{"compound": "BSF7", "space_group": "P213", "method": "a learned potential, harmonic, on a structure that the potential relaxed and DFT didn't", "frequency of the softest zone-centre optic mode with a machine-learning interatomic potential (negative when imaginary) [1/cm]": -13, "highest Γ-point phonon frequency without LO-TO splitting (machine-learning potential) [1/cm]": 1174, "minimum phonon frequency over cell-doubling q-points with a machine-learned interatomic potential (negative values denote imaginary frequencies) [1/cm]": -9, "upper limit of the phonon spectrum predicted by an ML potential [1/cm]": 1193}
{"compound": "BeB2C2", "space_group": "Pmmn", "method": "HSE06", "magnetic moment per atom [μB per atom]": 0.00}
{"compound": "P4Se3", "space_group": "P21/m", "method": "r2SCAN+rVV10", "bulk modulus K [GPa]": 10}
{"compound": "Li2ZnSnS4", "space_group": "I-4", "method": "r2SCAN+rVV10", "average volume per atom [Å³ per atom]": 21.0}
{"compound": "Cs4BaSr3As4O12", "space_group": "P3", "method": "r2SCAN", "ρ_calc [g cm⁻³]": 4.67, "energy relative to competing phases [meV/atom]": -13, "cohesive energy (E_coh) [eV atom⁻¹]": 4.52}
{"compound": "TaWSi4", "space_group": "P4/mmm", "method": "r2SCAN+rVV10", "bulk modulus K [GPa]": 216}
{"compound": "V3RhN", "space_group": "Pm-3m", "method": "r2SCAN, for the best-conducting or the mean polarisation", "remark": "above a zero of ε1 at 0.88 eV that is too damped to count", "lowest plasmon energy (best-conducting or mean polarization) [eV]": 13.11}
{"compound": "Hf5CuSn3", "space_group": "P63/mcm", "system": "spin-orbit: if heavy", "method": "the bands' velocities (r2SCAN, with PBEsol's spin-orbit correction)", "plasma frequency (r2SCAN, with any SOC correction) [eV]": 2.48}
{"compound": "BiCuTeSe", "space_group": "R3m", "system": "temperature: 300", "method": "Boltzmann equation in r2SCAN", "orientation-averaged phonon thermal conductivity at 300 K from r²SCAN Boltzmann transport calculations [W/(m K)]": 1.23, "minimum over directions of the lattice thermal conductivity κl at 300 K from r2SCAN Boltzmann transport [W/(m K)]": 1.04, "κL anisotropy (max/min) at 300 K from the r²SCAN phonon BTE": 1.28, "mean fractional phonon linewidth at T = 300 K from r²SCAN Boltzmann transport calculations [%]": 6.00, "coherence fraction κC/(κP + κC) at 300 K from r2SCAN BTE calculations [%]": 8.00}
{"compound": "SrY2B15H2", "space_group": "I4/mmm", "method": "r2SCAN", "633 nm reflectivity contrast between light polarizations [points]": 2, "average interband ε2 from 800 to 2500 nm": 14.9, "average 700–1350 nm optical absorption per particle volume for a small spherical nanoparticle in water [μm² per μm³]": 27.7, "average 400–700 nm optical absorption per particle volume for a small spherical nanoparticle in water [μm² per μm³]": 6.5}
{"compound": "HfW2O8", "space_group": "C2/m", "method": "HSE06", "theoretical smallest direct gap [eV]": 4.75, "ρ_calc [g cm⁻³]": 5.98, "energy relative to competing phases [meV/atom]": 7}
{"compound": "Li5Ir4F", "space_group": "P2/m", "method": "r2SCAN+rVV10", "remark": "the magnetic order is undecided", "largest local moment [Bohr magnetons]": 0.14, "saturation magnetisation μ_0M_s [T]": 0.00, "magnitude of the spin polarisation P at the Fermi energy [%]": 0.00, "ferromagnetic stabilization energy relative to the lowest competing magnetic order [meV per magnetic atom]": 0.0}
{"compound": "monoclinic aluminum niobate", "space_group": "C2/m", "method": "HSE06", "theoretical smallest direct gap [eV]": 5.37}
{"compound": "Ni2InGa", "space_group": "P-6m2", "method": "r2SCAN", "average volume per atom [Å³ per atom]": 15.6}
{"compound": "MgCd3Se4", "space_group": "P-43m", "system": "temperature: 300", "method": "r2SCAN+rVV10", "r2SCAN Boltzmann-transport lattice thermal conductivity κl along the best-conducting direction at 300 K [W/(m K)]": 4.76, "isotope-pure κph at T = 300 K, averaged over directions (BTE, r2SCAN) [W/(m K)]": 4.83, "4ph share of heat-carrying phonon scattering at T = 300 K in vdW-corrected r2SCAN [%]": 25, "cutoff MFP giving half of the total lattice thermal conductivity at 300 K by the BTE with the r2SCAN meta-GGA [nm]": 107.0, "κph,a (300 K, r2SCAN BTE) [W/(m K)]": 4.76, "lattice thermal conductivity along the b axis at 300 K (BTE, r2SCAN) [W/(m K)]": 4.76}
{"compound": "Zr3Pd3Sb4", "space_group": "I-43d", "method": "HSE06", "theoretical smallest direct gap [eV]": 1.12, "theoretical Eg^SOC [eV]": 0.75}
{"compound": "Ruddlesden-Popper Ba2SnO4", "space_group": "I4/mmm", "system": "(001) surface", "method": "r2SCAN", "surface energy γ [J/m2]": 0.55}
{"compound": "TlGeTe2", "space_group": "P21/c", "method": "Slack's formula on r2SCAN+rVV10's elastic constants", "lattice thermal conductivity at 300 K from the Slack model [W/(m K)]": 0.2}
{"compound": "IrPt2", "space_group": "P63/mmc", "method": "r2SCAN", "magnetic moment per atom [μB per atom]": 0.00}
{"compound": "Mo2CH", "space_group": "R-3m", "method": "r2SCAN", "elastic shear modulus [GPa]": 168, "E [GPa]": 426}
{"compound": "In2SnBi2", "space_group": "C2/m", "method": "r2SCAN+rVV10", "elastic shear modulus [GPa]": 8, "E [GPa]": 23}
{"compound": "YFe3RhAs12", "space_group": "P2/c", "method": "r2SCAN", "r2SCAN Boltzmann-transport lattice thermal conductivity κl along the best-conducting direction at 300 K [W/(m K)]": 2.04}
{"compound": "Hf2TiS6", "space_group": "C2/m", "system": "carriers: electrons", "method": "HSE06", "me* (HSE06, lightest direction) [m₀]": 0.34, "maximum eigenvalue of the electron effective mass tensor at the HSE06 level [m₀]": 3.47, "assured electron density-of-states effective mass (HSE06) [m₀]": 1.41, "HSE06 conduction-band complexity factor": 3.1, "assured electron complexity factor (HSE06)": 2.5, "min[E_CB2(k) − E_CB1(k)] for k near the CBM (HSE06) [eV]": 0.37}
{"compound": "YPd2Au", "space_group": "P4/mmm", "system": "spin-orbit: if heavy", "method": "the Boltzmann equation for a metal (on r2SCAN's electron-phonon coupling, with PBEsol's spin-orbit correction)", "ρph(300 K) [micro-ohm cm]": 11.29, "phonon-limited resistivity at 300 K along the most conductive direction (r2SCAN, with any spin-orbit correction) [micro-ohm cm]": 8.27, "r2SCAN electrical resistivity anisotropy ratio (max/min, including any SOC correction)": 1.67, "electronic mean free path ℓ at T = 300 K from r²SCAN, with any spin–orbit coupling correction included [nm]": 48.0, "τ_Drude (300 K, r2SCAN, SOC-corrected where applicable) [fs]": 44.3, "r2SCAN resistivity of a square wire of width 8 nm at 300 K, including any spin-orbit correction [micro-ohm cm]": 27.7}
{"compound": "Sc3GaZr3O12", "space_group": "R3", "method": "r2SCAN", "average volume per atom [Å³ per atom]": 11.3}
{"compound": "Li3GaH", "space_group": "Pm-3m", "method": "r2SCAN", "ρ_calc [g cm⁻³]": 2.41, "energy relative to competing phases [meV/atom]": 143, "cohesive energy (E_coh) [eV atom⁻¹]": 2.22, "N(EF) [per eV per atom]": 0.25}
{"compound": "Cs2RbGaOS2", "space_group": "P21/c", "method": "r2SCAN", "elastic shear modulus [GPa]": 11, "E [GPa]": 27}
{"compound": "NbRu4Ga3", "space_group": "Im-3m", "method": "r2SCAN", "magnetic moment per atom [μB per atom]": 0.00}
{"compound": "Sr4TiTa3O12", "space_group": "Im-3m", "method": "r2SCAN", "ρ_calc [g cm⁻³]": 7.32, "energy relative to competing phases [meV/atom]": 36, "cohesive energy (E_coh) [eV atom⁻¹]": 6.73, "N(EF) [per eV per atom]": 0.22}
{"compound": "LaBiO4", "space_group": "Cmc21", "method": "an independent-particle absorption spectrum (r2SCAN, shifted to HSE06's gap)", "theoretical blueshift of the optical absorption onset from the electronic band gap [eV]": 0.10}
{"compound": "spinel zinc gallate", "system": "temperature: 300", "method": "HSE06", "c-axis κl at T = 300 K obtained by solving the BTE at the HSE06 level [W/(m K)]": 23.33, "experiment": "thermal conductivity = 22.1 W/(m K) (single crystal, 295 K, laser flash diffusivity)"}
{"compound": "SrNiO2", "space_group": "Cmcm", "method": "r2SCAN", "E_form [eV atom⁻¹]": -2.04}